First-principles data

Calculations on nickel oxide (Ni₅O₈) in C2/m, No. 12 with PET-OMat-S (machine-learned potential) (remark: not the ground state) yield a V/N of 9.8 Å³ per atom. Calculations on BiSb7O4S8 in I4mm with HSE06+D3(BJ) (remark: doubtful) yield a calculated band gap of 0.52 eV. Calculations on tantalum niobium tungsten sulfide (TaNb₂WS₈) in Pmm2, No. 25 with r2SCAN+rVV10 yield a DOS near E_F (about ±0.4 eV) of 0.501 states/eV per atom. Calculations on the (100) surface of scandium bismuth oxide (Sc₄Bi₂O) in I4/mmm, No. 139 (film thickness 4.3 Å) with MACE-MPA-0 (machine-learned potential) yield a surface formation energy of 0.70 J/m^2. With r2SCAN+rVV10, we obtain for intermetallic Nb₂V₃Fe in P6₃/mmc, No. 194 a V/N of 14.4 Å³ per atom. In experiments on InSb (F-43m), the volume is 33.98 Å³/atom (diffraction). Calculations on InSb in P42/mnm with PET-OMAD-S (machine-learned potential) yield a V/N of 36.6 Å³ per atom. Calculations on the point defect V_As× in Ag₂SnAsSe₄ in P1, No. 1 (32-atom host supercell, chemical potentials taken from the elemental phases) with optB88-vdW (remark: doubtful: it includes the strain energy of another functional's geometry) yield a formation enthalpy of 0.66 eV. With BLYP, we obtain for the (100) surface of sodium magnesium aluminum sulfide (NaMg₂AlS₄) in I4̄2m, No. 121 (film thickness 9.0 Å) a CBM depth below vacuum of 3.64 eV. Calculations on Ca₄H₂F₂BrCl₃ in Fmm2, No. 42 with r2SCAN+D3(BJ) yield a V/N of 17.3 Å³ per atom. Calculations on the (001) surface of intermetallic CaPdIn₂ in Cmcm, No. 63 (film thickness 11.6 Å) with HSE06 hybrid DFT yield an E_vac − E_F of 4.05 eV. Calculations on the point defect V_Sr× (next to 3 Ag and 2 Pd) in intermetallic Sr₇Pd₂Ag₂ in Imm2, No. 44 (33-atom host supercell, chemical potentials taken from the elemental phases) with PET-OMat-S (machine-learned potential) (remark: doubtful: a label or description may not fit the structure that was computed) yield a formation enthalpy of 1.10 eV. With r2SCAN+D4, we obtain for Sr4Cu4SOSe2F4 in I4mm a calculated band gap of 1.08 eV. With vdW-DF-cx, we obtain for the point defect V_Al× in intermetallic PtZn₂Al in P6₃/mmc, No. 194 (32-atom host supercell, chemical potentials taken from the elemental phases) (remark: doubtful: it includes the strain energy of another functional's geometry) a formation enthalpy of 2.19 eV. Calculations on Co substituting for Cd in stannite Cu2CdSiTe4 in I-42m (1 in 4) with r2SCAN meta-GGA yield an a of 6.093 Å, a unit-cell edge length c of 11.85 Å, an average nearest-neighbor distance at the 4-coordinate dopant site of 2.644 Å and a change in cell volume per atom of -1.811 %. With PET-OMAD-S (machine-learned potential), we obtain for the (110) surface of ordered Mg₀.₅Zn₀.₅Pd in P4/mmm, No. 123 (film thickness 8.3 Å) a surface formation energy of 1.27 J/m^2. With r2SCAN meta-GGA, we obtain for the (101̄1) surface of cobalt antimonide (Co₂Sb₃) in R3̄c, No. 167 (film thickness 7.9 Å) a surface formation energy of 1.18 J/m^2.